TlYbZnCl7 in P-1 by the Hubbard-I limit (on PBEsol, with multiplets scaled to measurement) → f-ion valence in the Hubbard-I approximation 3, energy to transfer an electron from the valence band to the f shell (Hubbard-I) 2.5 eV